DFT results

Calculations on Sr₂AuCu [Amm2, orthorhombic] with GGA-PBEsol (remark: without LO-TO splitting) yield a maximum zone-center phonon frequency (no LO-TO splitting) of 142 1/cm.
Calculations on ZrTiGe2O8 [Immm] (at 5 GPa) with r²SCAN (remark: without LO-TO splitting) yield a maximum zone-center phonon frequency (no LO-TO splitting) of 858 1/cm.
Calculations on K₂SrCdCl₆ [Fm-3m, cubic] with MACE-MPA-0 (machine-learned potential) (remark: without LO-TO splitting) yield a maximum zone-center phonon frequency (no LO-TO splitting) of 275 1/cm.
Calculations on Ru₂Rh₄In₅Ga [I4mm, tetragonal] (+3% [110] uniaxial strain) with GGA-PBEsol (remark: without LO-TO splitting) yield a maximum zone-center phonon frequency (no LO-TO splitting) of 231 1/cm.
With PET-OMat-S (machine-learned potential), we obtain for ordered Ga₀.₅Al₀.₅Sb [Pmm2, orthorhombic] (remark: without LO-TO splitting) a maximum zone-center phonon frequency (no LO-TO splitting) of 317 1/cm.
With GGA-PBEsol, we obtain for AlGa2P2Sb [Cm] (+2% biaxial strain in the (100) plane, other dimensions held) (remark: without LO-TO splitting) a maximum zone-center phonon frequency (no LO-TO splitting) of 404 1/cm.
With vdW-DF-cx, we obtain for Sr2SnSe3 [P-3m1] (remark: without LO-TO splitting) a maximum zone-center phonon frequency (no LO-TO splitting) of 183 1/cm.
With MACE-MPA-0+D3(BJ) (machine-learned potential), we obtain for LiIrTe2 [P63/mmc] (remark: without LO-TO splitting) a maximum zone-center phonon frequency (no LO-TO splitting) of 181 1/cm.
Calculations on HfNbAl₄ [F-43m, cubic] with PET-MAD-S 1.6 (machine-learned potential) (remark: without LO-TO splitting) yield a maximum zone-center phonon frequency (no LO-TO splitting) of 539 1/cm.
With MACE-MPA-0 (machine-learned potential), we obtain for K₂MnCl₄Br₂ [I4/mmm, tetragonal] (+2.4% equibiaxial strain in (001), other strain components zero) (remark: without LO-TO splitting) a maximum zone-center phonon frequency (no LO-TO splitting) of 319 1/cm.
When BaO (Fm-3m) is measured, the highest zone-centre phonon is 146 cm⁻¹ (infrared TO mode). With GGA-PBEsol, we obtain for NiAs-type BaO [P63/mmc] (started as P63/mmc) (remark: without LO-TO splitting) a maximum zone-center phonon frequency (no LO-TO splitting) of 427 1/cm.
Calculations on ZrSnS₂Te₂ [P3m1, trigonal] with rVV10 (remark: without LO-TO splitting) yield a maximum zone-center phonon frequency (no LO-TO splitting) of 282 1/cm.
Calculations on TaRuNiAl [F-43m, cubic] with GGA-PBEsol (remark: without LO-TO splitting) yield a maximum zone-center phonon frequency (no LO-TO splitting) of 298 1/cm.
With GGA-PBEsol, we obtain for GeSi₂ [Imma, orthorhombic] (remark: without LO-TO splitting) a maximum zone-center phonon frequency (no LO-TO splitting) of 495 1/cm.
Calculations on CaCu5-type SrPt₅ (+2.4% equibiaxial strain in (10-10), other strain components zero) with r²SCAN (remark: without LO-TO splitting) yield a maximum zone-center phonon frequency (no LO-TO splitting) of 188 1/cm.
With HSE06+D3, we obtain for AuS₂Cl [C222₁, orthorhombic] (remark: without LO-TO splitting) a maximum zone-center phonon frequency (no LO-TO splitting) of 668 1/cm.
Calculations on LaCoP [I4₁md, tetragonal] (+1.6% equibiaxial strain in (001), other strain components zero) with GGA-PBEsol (remark: without LO-TO splitting) yield a maximum zone-center phonon frequency (no LO-TO splitting) of 306 1/cm.
Calculations on CaLaIn₄ [Imm2, orthorhombic] with r²SCAN (remark: without LO-TO splitting) yield a maximum zone-center phonon frequency (no LO-TO splitting) of 159 1/cm.
With GGA-PBEsol, we obtain for CdSbP [I2₁2₁2₁, orthorhombic] (remark: without LO-TO splitting) a maximum zone-center phonon frequency (no LO-TO splitting) of 334 1/cm.
Calculations on LaCoNiAs2 [I-4m2] (-2% uniaxial strain along [001]) with HSE (remark: doubtful; without LO-TO splitting) yield a maximum zone-center phonon frequency (no LO-TO splitting) of 220 1/cm.
With r²SCAN+D4, we obtain for In2Al3N5 [R3m] (at 20 GPa) (remark: without LO-TO splitting) a maximum zone-center phonon frequency (no LO-TO splitting) of 951 1/cm.
With HSE12s, we obtain for IrPt₂Zn [P4/mmm, tetragonal] (remark: without LO-TO splitting) a maximum zone-center phonon frequency (no LO-TO splitting) of 210 1/cm.
Calculations on ReTiB₂ [Amm2, orthorhombic] with HSEsol (remark: without LO-TO splitting) yield a maximum zone-center phonon frequency (no LO-TO splitting) of 708 1/cm.
With GGA-PBEsol, we obtain for ordered Ga₀.₅Al₀.₅P [P-4m2, tetragonal] (at 3 gigapascals) (remark: without LO-TO splitting) a maximum zone-center phonon frequency (no LO-TO splitting) of 453 1/cm.
Calculations on Tl₂CdZnF₆ [Fm-3m, cubic] with r²SCAN (remark: without LO-TO splitting) yield a maximum zone-center phonon frequency (no LO-TO splitting) of 498 1/cm.
With r²SCAN, we obtain for Ga₂AlP₃ [Pmm2, orthorhombic] (remark: without LO-TO splitting) a maximum zone-center phonon frequency (no LO-TO splitting) of 453 1/cm.
With r²SCAN+D3(BJ), we obtain for LuGaTe₃ [Cmc2₁, orthorhombic] (remark: without LO-TO splitting) a maximum zone-center phonon frequency (no LO-TO splitting) of 224 1/cm.
With GGA-PBEsol, we obtain for YIrP [P-62m, hexagonal] (remark: without LO-TO splitting) a maximum zone-center phonon frequency (no LO-TO splitting) of 337 1/cm.
With r²SCAN, we obtain for Ga2Se2Te [I41md] (+1% uniaxial strain along [001]) (remark: without LO-TO splitting) a maximum zone-center phonon frequency (no LO-TO splitting) of 284 1/cm.
With GGA-PBEsol, we obtain for In4P2AsSb [P3m1] (remark: without LO-TO splitting) a maximum zone-center phonon frequency (no LO-TO splitting) of 309 1/cm.
Calculations on BaRu₂Sn₂ [I4/mmm, tetragonal] with SevenNet-l3i5 (machine-learned potential) (remark: without LO-TO splitting) yield a maximum zone-center phonon frequency (no LO-TO splitting) of 201 1/cm.
Calculations on CH₅NO₂ [Pc, monoclinic] (at 1 gigapascals) with rVV10 (remark: without LO-TO splitting) yield a maximum zone-center phonon frequency (no LO-TO splitting) of 3152 1/cm.